DFT results

crystal, symmetry, case, theory, remark, result, expt.
tetragonal Ru₄Pd₄Ni, I4/mmm, fixed Fe₄Pd₄Ni cell, GGA-PBEsol, -, calculated energy gap 0.00 eV, -
orthorhombic Pd₂InSn, Pmmm, -, GGA-PBEsol, -, N(E) within ~0.4 eV of EF 0.416 states/eV per atom, -
ZnBi2Se4, R3m, -, rev-vdW-DF2, -, calculated smallest direct gap 0.707 eV, -
tetragonal IrNi₆Cu, P4/mmm, -, SevenNet-0 (machine-learned potential), -, V/N 11.4 Å3/atom, -
cubic Pb₂CrWO₆, Fm-3m, -, r2SCAN meta-GGA, -, D_calc 10.03 g/cm3; mean nearest-neighbour (NN) spacing 2.133 angstrom; a-axis length 7.907 angstrom; mean distance d_avg of the 6 nearest atoms from the Cr site 1.990 angstrom, -
tetragonal ordered GaTe₀.₅S₀.₅, P4/mmm, -, revTPSS, doubtful: it includes the strain energy of another functional's geometry, E_form -0.23 eV atom⁻¹, -
tetragonal Mg₄Ta₂Pd₃Ir₃, P4/mmm, -, PET-OMat-S (machine-learned potential), -, VRH shear modulus G 47.14 GPa; aggregate Young's modulus Y (VRH) 126.2 GPa; C11 205.3 GPa; C12 68.93 GPa; C13 120.0 GPa; C33 144.5 GPa, -
orthorhombic MgRuGa, Amm2, -, vdW-DF-cx, -, E_form -0.21 eV atom⁻¹, -
Ti3AlTe6, R-3, -, r2SCAN meta-GGA, -, V/N 25.7 Å3/atom, -
Hf3Ta2WN6, P3m1, +3% uniaxial strain along [11-20], r2SCAN-L, -, reflectance R at λ = 589 nm 39.52 %; n at 589 nm 2.966; absorption index k at 589 nm 1.972; n at 193 nm 2.628; absorption index k at 193 nm 1.684, -
trigonal BaPb₂Te₃, P-3m1, +0.5% equibiaxial strain in (0001), r2SCAN meta-GGA, -, calculated smallest direct gap 1.591 eV, -
rhombohedral C, R-3m, "+3.6% shear, axes [1-100] and [11-20]", r2SCAN+rVV10, doubtful: the cell may not be fully relaxed, elastic strain energy 16.24 meV per atom; shear stress σs 16.08 GPa, -
tetragonal RhCo₂Pt₂Al₅, P4/mmm, -, HISS, -, N(E) within ~0.2 eV of EF 0.176 states/eV per atom; spin polarization near EF 6.75 %; maximum site-projected spin moment 1.548 Bohr magnetons, -
trigonal CaLaPd₂As₂, P-3m1, -1.5% equibiaxial strain in (0001), SevenNet-l3i5 (machine-learned potential), -, V/N 21.9 Å3/atom, -
cubic FrKAlAgCl₆, F-43m, -, PET-MAD-S 1.6 (machine-learned potential), -, lowest ω_opt(Γ) (< 0 if imaginary) 29.99 1/cm, -
hexagonal CdTe, -, -, Stillinger-Weber (force field), -, compression modulus 43 GPa, "CdTe (cubic ZnS type, F-43m): bulk modulus = 42 GPa (mean cation polyhedral modulus, equals crystal's by symmetry)"
GaB4AsSb4, Cm, -, MACE-MPA-0 (machine-learned potential), -, lowest ω_opt(Γ) (< 0 if imaginary) 63.36 1/cm, -
MgYAg2, P4/mmm, -, r2SCAN meta-GGA, -, E_form -0.25 eV atom⁻¹, -
trigonal Li₂SrSe₂, P-3m1, -, HSE06 hybrid DFT, -, me* 0.59 m0, -
arsenopyrite-type IrN₂, -, -1.5% equibiaxial strain in (100), HSE06 hybrid DFT, -, calculated smallest direct gap 1.812 eV; mean in-plane stress σ∥ (positive = tensile) -16.27 GPa, -
rhombohedral CaTiCl₆, R-3, -, GGA-PBEsol, -, compression modulus 19 GPa, -
tetragonal S, P4₁2₁2, 4 GPa, HSE06+D3(BJ), doubtful, N(E) within ~0.2 eV of EF 0.310 states/eV per atom, -
trigonal Co₃Pt₄Cu₅, P3m1, -, HSE12s, doubtful: the cell isn't fully relaxed, V/N 13.7 Å3/atom, -
CaNbVO6, Cm, +3% shear strain between [010] and [100], HSE06 hybrid DFT, -, calculated smallest direct gap 4.068 eV; median photon energy hν for optical transitions 8.125 eV, -
monoclinic LaGaSe₂, Cm, -, GGA-PBEsol, -, directionally averaged hole effective mass (harmonic mean) 0.296 m0, -
rhombohedral Pb₂Y₂ZnW₂O₁₂, R-3, +0.5% equibiaxial strain in (0001), SevenNet-l3i5 (machine-learned potential), -, elastic strain energy 0.506 meV per atom; mean in-plane stress σ∥ (positive = tensile) 1.206 GPa, -
monoclinic MnFeCo₃Ni₃, C2/m, -, r2SCAN meta-GGA, doubtful, E_form -0.09 eV atom⁻¹, -
trigonal HgZn₅S₅Se, P3m1, -, PET-OMAD-S (machine-learned potential), -, compression modulus 70 GPa, -
orthorhombic BiSb₃S₃Te₃, Imm2, -, HSE06 hybrid DFT, doubtful: it includes the strain energy of another functional's geometry, E_form 0.11 eV atom⁻¹, -
B2 FeSi, -, +0.5% equibiaxial strain in (111), r2SCAN meta-GGA, -, a-axis length 2.731 angstrom; D_calc 6.841 g/cm3; mean nearest-neighbour (NN) spacing 2.350 angstrom; minimum distance from Fe to its nearest neighbors 2.350 angstrom; longest Fe–X distance (X = first-shell neighbor) 2.370 angstrom; strain perpendicular to the (111) plane -0.478 %, "FeSi (Pm-3m): a = 2.77 Å (film, X-ray diffraction); unstrained FeSi (cubic, P213): density = 6.09 g/cm³ (theoretical density)"
hexagonal MnGa₂Al₆, P-62m, +2% axial strain in the [0001] direction, GGA-PBEsol, -, "elastic strain energy 2.114 meV per atom; uniaxial stress (+ tensile, − compressive) 2.109 GPa", -
Li2MgY3S6, C2/m, +0.75% shear strain between [001] and [010], HSEsol, -, calculated energy gap 0.00 eV, -